DFT results

Compound; Symmetry; Functional; Result; experiment
Nb3Ta2; I4/mmm, #139; r2SCAN; enthalpy of formation 0.00 eV/atom; -
BiRbSe2; R-3m, #166; r2SCAN, of the electrons alone; "index of refraction 2.837; double refraction 0.863"; -
CaRh2PdB2; Cmmm; r2SCAN; net magnetic moment μ 0.00 μB per atom; -
neodymium tantalate; P2_1/c, #14; r2SCAN; "electronic part of the relative permittivity (εel) 4.66; min. optical phonon freq. (Γ point) 48 cm^-1; highest Γ-point phonon frequency including LO–TO splitting 862 cm^-1; average frequency ω_avg of the polar lattice vibrations 127 cm^-1"; NdTaO4 (M-type fergusonite, I2/a, C2/c): electronic permittivity = 4.57 (ceramic, 300 K, infrared reflectivity fit)